| Crystal | Space group | experimental value | Theory | Volume per atom [Å³ per atom] |
|---|---|---|---|---|
| Be | P63/mmc | volume 8.11 Å³/atom (diffraction) | B3LYP | 7.8 |
| C14 ScFe2 | P63/mmc, No. 194 | ScFe2 (Fd-3m): volume 14.53 Å³/atom (diffraction) | revTPSS | 13.5 |